BiNbC<sub>2</sub> [P6<sub>3</sub>mc, hexagonal] by PBE+D3(BJ) → calculated lowest direct bandgap 0.990 eV
anatase-type tin(IV) oxide by TASK → calculated lowest direct bandgap 3.662 eV; vs observed: SnO2 (P42/mnm): band gap 3.6 eV (bulk)
ordered PbS<sub>0.5</sub>Se<sub>0.5</sub> [R-3m, rhombohedral] by GW (G0W0@PBEsol) → calculated lowest direct bandgap 0.617 eV; vs observed: PbS0.5Se0.5 (alloy, Fm-3m): band gap 0.33 eV (300 K)
CaGeF<sub>4</sub> [P4/nmm, tetragonal] by HSE06@PBE → calculated lowest direct bandgap 5.426 eV
CuPt-ordered In<sub>0.5</sub>Ga<sub>0.5</sub>As [R3m, rhombohedral] by PBEsol0 → calculated lowest direct bandgap 1.045 eV; vs observed: In0.5Ga0.5As (alloy, F-43m): band gap 0.72 eV (polycrystal, 300 K, direct, n = 5e16 to 2.5e18 cm-3, photoconductivity)
InGaAlN<sub>3</sub> [P3m1, trigonal] by PBEsol → calculated lowest direct bandgap 0.493 eV
2H-SnS2 [P-3m1], -1.6% biaxial strain in the (0001) plane by HSE06@PBE → calculated lowest direct bandgap 2.705 eV; vs observed: unstrained SnS2 (P-3m1): smallest direct gap 2.88 eV (optical measurement)
akimotoite (magnesium metasilicate) by HSE06+D3(BJ)-ATM → calculated lowest direct bandgap 8.117 eV; vs observed: MgSiO3 (enstatite, Pbca): band gap 8.8 eV (300 K, normal-incidence specular reflectance)
Au3PS4 [Pmn21], on the lattice of Ag3PS4 by HSE06 → calculated lowest direct bandgap 1.961 eV
lead sulphite (PbSO<sub>3</sub>) [P2<sub>1</sub>/m, monoclinic], biaxially strained by +0.75% in the (010) plane by PBE → calculated lowest direct bandgap 3.300 eV
4H-carborundum [P6<sub>3</sub>mc, hexagonal], biaxially strained by +1.5% in the (0001) plane by GW (G0W0@PBEsol) → calculated lowest direct bandgap 4.348 eV; vs observed: unstrained SiC (3C, F-43m): smallest direct gap 6.0 eV (298 K)
Bi<sub>2</sub>BrICl<sub>4</sub>, nanosheet, under an in-plane biaxial strain of +0.5% by PBE → calculated lowest direct bandgap 3.139 eV
NaScTe2 [I4/mcm] by PBEsol → calculated lowest direct bandgap 0.775 eV
SnGeSi<sub>2</sub>O<sub>8</sub> [Cmmm, orthorhombic] by HSE03 → calculated lowest direct bandgap 3.760 eV
MgBe<sub>2</sub>N<sub>2</sub> [P-3m1, trigonal] by PBEsol → calculated lowest direct bandgap 5.045 eV
Bi<sub>2</sub>In<sub>2</sub>SeTe<sub>5</sub>, nanosheet by HSE03 → calculated lowest direct bandgap 1.009 eV